CaSnO3 (R-3), +2% biaxial strain in the (0001) plane; DFT-r2SCAN; cell volume per atom: 13.7 A^3/atom [experimental value: unstrained CaSnO3 (R-3): volume = 13.29 Å³/atom (diffraction)]